PET-OMat-S (machine-learned potential) gives Sr3AlN3 (space group P6_3/m, hexagonal) an atomic volume of 20 Å³ per atom.
PW91 gives ordered Si0.5Sn0.5 (space group Cm, monoclinic) an atomic volume of 28 Å³ per atom.
LDA gives LaYO3 (space group C2/m, monoclinic) an atomic volume of 14 Å³ per atom.
PBE predicts that GaSc3SeTe5 (space group Pm, monoclinic) has an atomic volume of 31 Å³ per atom.
non-SCC DFTB (tight binding) predicts that SiO2 (space group I-4) (remark: doubtful) has an atomic volume of 15 Å³ per atom. In the lab, SiO2 (P3121) shows a volume of 12.58 Å³/atom (diffraction).
PBE+D3(BJ) gives AlInGa6P4As4 (space group P1) an atomic volume of 22 Å³ per atom.
PET-MAD-S 1.6+D3(BJ) (machine-learned potential) predicts that Sb2Se2Te (space group R3m) has an atomic volume of 29 Å³ per atom. Experimentally, Sb2Se2Te (R3m) has a volume of 28.79 Å³/atom (diffraction).
PBEsol gives LuSc2N3 (space group P-3m1, trigonal) an atomic volume of 12 Å³ per atom.